Task: estimate the GGA-PBEsol result for ordered Ge0.625Si0.375 in P3m1 ([11-20] axis strained by -2.4%, remaining dimensions unchanged).
Answer: lowest ω_opt(Γ) (< 0 if imaginary) 50.36 cm^-1

Task: estimate the GGA-PBEsol result for AuCrO2 in C2/m.
Answer: cell length a 5.019 Å, lattice constant b 2.979 Å, lattice constant c 6.397 Å, density ρ 10.07 g/cm³, mean NN distance 2.003 Å and angle between the a and c axes of the conventional cell 104.4 °

Task: estimate the GGA-PBE result for CrN3Sr3 in P63/m (+3% [0001] uniaxial strain).
Answer: average volume per atom 20.1 A^3/atom

Task: estimate the GFN1-xTB (tight binding) result for AlB3N3P in P3m1.
Answer: average volume per atom 8.6 A^3/atom

Task: estimate the GGA-PBE result for BrCl2K3 in P-3m1.
Answer: effective mass of electrons 0.38 m_e

Q: What does GGA-PBEsol give for Mg2TlInH6 in P4/mmm (remark: doubtful: the gap is so narrow that the bands may be crossed or inverted)?
A: The calculated energy band gap is 0.02 eV.

Task: estimate the PET-MAD-S 1.6 (machine-learned potential) result for AlW7 in P2/m.
Answer: lowest ω_opt(Γ) (< 0 if imaginary) 81.44 cm^-1

Task: estimate the GGA-PBEsol result for tetragonal barium titanium oxide (-1% (001) biaxial strain) (remark: without LO-TO splitting).
Answer: highest phonon wavenumber at q = 0 (without LO–TO splitting) 543 cm^-1
In the lab, unstrained BaTiO3 (P4mm) shows a highest zone-centre phonon of 515 cm⁻¹ (single crystal, Raman).

Q: What does GGA-PBE give for Al2GaInN4 in P-42m (under an applied pressure of 2.5 GPa)?
A: The calculated energy band gap is 1.84 eV.

Task: estimate the PET-OMAD-S (machine-learned potential) result for GaMg2P4V in I-4 (-1% (100) biaxial strain).
Answer: energy relative to the unstrained structure 0.877 meV per atom and average of the two in-plane principal stresses (tension taken as positive) -0.640 GPa

Q: What does RPBE give for SnZn2Se2Te in P-3m1 (remark: doubtful: it includes the strain energy of another functional's geometry)?
A: The formation energy from the elements is -0.26 eV per atom.

Task: estimate the GW (G0W0 from PBE) result for ReO3-type tungstic oxide (+2% (001) biaxial strain).
Answer: calculated smallest direct gap 1.746 eV
When unstrained WO3 (P21/c) is measured, the smallest direct gap is 3.5 eV (direct optical gap, photoelectrochemical).

Q: What does GGA-PBEsol give for ZnSiN2 (zinc silicon nitride) in R3m (-3% (10-10) biaxial strain)?
A: The lattice constant c is 15.01 Å, the density ρ is 5.003 g/cm³, the mean NN distance is 1.761 Å, the minimum first-shell coordination distance d_min of N is 1.647 Å, the longest N–neighbour distance in the first coordination sphere is 2.023 Å and the ε_⊥ (normal to the (10-10) plane) is 2.363 %.

Task: estimate the BLYP+U result for cubic rhenium(VI) oxide (remark: doubtful).
Answer: D(E) averaged from about 0.2 eV below to about 0.2 eV above E_F 0.243 states/eV per atom

Q: What does LDA give for SiO2 (silicon(IV) oxide) in C2221?
A: The average volume per atom is 12.9 A^3/atom.
When it is measured, the volume is 15.08 Å³/atom (diffraction).

Q: What does SevenNet-0 (machine-learned potential) give for HfN3NbTi in Imm2?
A: The average volume per atom is 10.9 A^3/atom.

Task: estimate the PET-MAD-S 1.6 (machine-learned potential) result for AlAu3LaSi in P2/m (-1.5% [100] uniaxial strain).
Answer: energy relative to the unstrained structure 1.457 meV per atom and stress along the uniaxial loading direction (positive for tension) -1.609 GPa

Q: What does GGA-PBEsol give for KAsO2 (potassium metaarsenite) in Pbcm (-2% (100) biaxial strain)?
A: The cell length a is 7.225 Å, the lattice constant b is 7.241 Å, the lattice constant c is 5.309 Å, the density ρ is 3.492 g/cm³, the mean NN distance is 1.964 Å and the minimum first-shell coordination distance d_min of As is 1.711 Å.
Experimentally, KAsO2 (Pbcm) has a = 7.151, b = 7.48, c = 5.392 Å (crystal structure determination, on the paper's own axes).

Task: estimate the GGA-PBE result for pyrophanite (manganese metatitanate) (shear strain of +1.12% between the [1-100] and [11-20] directions).
Answer: maximum spin magnetic moment on a single atom 4.306 μ_B, energy relative to the unstrained structure 0.305 meV per atom and σ_shear 0.801 GPa
Experimentally, unstrained MnTiO3 (I, R-3) has an ordered moment of 4.55 μB (for Mn, neutron diffraction).

Task: estimate the LDA (VWN) result for bismuthinite (Bi2S3) in Pnma.
Answer: calculated energy band gap 1.10 eV
Measurements on it find a band gap of 1.3 eV (orthorhombic).

Q: What does non-SCC DFTB (tight binding) give for cubic diamond (carbon) (remark: without LO-TO splitting)?
A: The highest phonon wavenumber at q = 0 (without LO–TO splitting) is 1365 cm^-1.
Experimentally, it has a highest zone-centre phonon of 1332 cm⁻¹ (diamond, single crystal, T2g, Raman).

Q: What does optB86b-vdW give for In2PSb in R3m (remark: doubtful)?
A: The D(E) averaged from about 0.2 eV below to about 0.2 eV above E_F is 0.048 states/eV per atom.

Task: estimate the GGA-PBE result for ZrMoN2 in P-6m2 (-0.5% biaxial strain in the (0001) plane).
Answer: D(E) averaged from about 0.2 eV below to about 0.2 eV above E_F 0.472 states/eV per atom and mean carrier speed at the Fermi energy 2.648 10⁵ m/s

Q: What does r²SCAN give for BiKO6Ti2 in Fm-3m?
A: The average volume per atom is 11.8 A^3/atom.